PET-OMat-S (machine-learned potential) gives β-molybdenum monoboride (Cmcm, orthorhombic) a volume of 10 A^3/atom. In experiments on MoB (I41/amd), the volume is 10.23 Å³/atom (diffraction). PET-OMAD-S (machine-learned potential) gives rhombohedral Rb2O6IBr (R3m, rhombohedral) a volume of 18 A^3/atom. PBEsol predicts that tetragonal TaTiC2 (P4/mmm, tetragonal) has a volume of 10 A^3/atom. r2SCAN gives AuIn2 (Fm-3m) a volume of 24 A^3/atom. In the lab, it shows a volume of 22.91 Å³/atom (diffraction). PW91 gives tetragonal Al3AsSb2 (I-4m2, tetragonal) a volume of 28 A^3/atom. PBEsol predicts that rhombohedral GeSiC2 (R3m, rhombohedral) has a volume of 12 A^3/atom. PBE+SOC predicts that body-centered cubic elemental rubidium ((001) biaxial strain, ε = -1.6%) has a volume of 73 A^3/atom. In the lab, unstrained Rb (Im-3m) shows a volume of 87.10 Å³/atom (5 K, diffraction). PBEsol predicts that rock-salt ScAs (Fm-3m) (+2% biaxial strain in the (001) plane) has a volume of 20 A^3/atom. In experiments on unstrained ScAs (Fm-3m), the volume is 20.39 Å³/atom (diffraction). PBE predicts that trigonal Rb2PdC2 (P-3m1, trigonal) has a volume of 27 A^3/atom. As measured, it has a volume of 26.30 Å³/atom (diffraction). PBEsol predicts that zinc-blende SiGe ((001) biaxial strain, ε = -0.8%) has a volume of 21 A^3/atom. PET-MAD-S 1.6 (machine-learned potential) gives galena (PbS) (Fm-3m) (+1.2% biaxial strain in the (001) plane) a volume of 27 A^3/atom. As measured, unstrained PbS (Fm-3m) has a volume of 25.98 Å³/atom (200 K, diffraction). r2SCAN predicts that Pt (platinum) (pressure: 1.5 GPa) has a volume of 15 A^3/atom. In experiments on Pt (Fm-3m) at ambient pressure, the volume is 15.08 Å³/atom (diffraction). bond-order (force field) gives CdTe (cadmium(II) telluride) ((001) biaxial strain, ε = +1.5%) a volume of 35 A^3/atom. In experiments on unstrained CdTe (F-43m), the volume is 34.01 Å³/atom (diffraction). PBE predicts that Sc2GaC2 (I4/mmm) has a volume of 14 A^3/atom. PET-OMAD-S+D3(BJ) (machine-learned potential) predicts that defect chalcopyrite zinc aluminum selenide has a volume of 23 A^3/atom. Experiment gives it a volume of 23.58 Å³/atom (diffraction). LDA predicts that hcp elemental lead (P63/mmc, hexagonal) has a volume of 29 A^3/atom. In the lab, it shows a volume of 29.31 Å³/atom (diffraction). LDA gives tetragonal TiSiC2 (P-4m2, tetragonal) a volume of 11 A^3/atom. PBEsol predicts that cubic SrCd3O4 (Pm-3m, cubic) has a volume of 14 A^3/atom. PET-OMat-S (machine-learned potential) predicts that antifluorite dirubidium selenide (Fm-3m, cubic) (pressure: 1 GPa) has a volume of 42 A^3/atom. Experimentally, Rb2Se (Fm-3m) at ambient pressure has a volume of 42.97 Å³/atom (diffraction). PBEsol predicts that Li2MoO4 (Fd-3m) has a volume of 11 A^3/atom. When Li2MoO4 (R-3) is measured, the volume is 13.49 Å³/atom (150 K, diffraction). r2SCAN gives AlB2-type zirconium boride (P6/mmm, hexagonal) ((11-20) biaxial strain, ε = -1.6%) a volume of 10 A^3/atom. When unstrained ZrB2 (P6/mmm) is measured, the volume is 10.18 Å³/atom (diffraction). PBEsol gives trigonal CaBe2As2 (P-3m1, trigonal) a volume of 17 A^3/atom. LDA predicts that tetragonal B2NAs (P-4m2, tetragonal) ((001) biaxial strain, ε = -2%) has a volume of 9 A^3/atom. LDA predicts that CaPd2Ge2 (I4/mmm) has a volume of 18 A^3/atom. r2SCAN predicts that L12 Ni3Sn (Pm-3m) has a volume of 13 A^3/atom. Experiment gives Ni3Sn (Pm-3m) a volume of 13.03 Å³/atom (diffraction). PBEsol gives hexagonal CuAl (P-6m2, hexagonal) a volume of 13 A^3/atom. Measurements on CuAl (C2/m) find a volume of 14.03 Å³/atom (diffraction). r2SCAN gives hexagonal trilithium antimonide (P63/mmc, hexagonal) a volume of 20 A^3/atom. In the lab, Li3Sb (P63/mmc) shows a volume of 19.88 Å³/atom (diffraction). r2SCAN gives Ba2NF (R-3m) a volume of 23 A^3/atom. PBEsol predicts that rhombohedral NaNCO (R3m, rhombohedral) ((0001) biaxial strain, ε = +2%) has a volume of 15 A^3/atom. Experimentally, unstrained NaNCO (R3m) has a volume of 13.93 Å³/atom (diffraction). SevenNet-0 (machine-learned potential) predicts that cubic TiNbMoRh (F-43m, cubic) has a volume of 16 A^3/atom. PET-OMAD-S (machine-learned potential) predicts that cubic KH (potassium hydride) (Fm-3m, cubic) has a volume of 22 A^3/atom. In the lab, it shows a volume of 23.15 Å³/atom (diffraction). SevenNet-l3i5 (machine-learned potential) gives cubic Li3As (trilithium arsenide) (Fm-3m, cubic) a volume of 14 A^3/atom. In experiments on Li3As (P63/mmc), the volume is 16.27 Å³/atom (diffraction).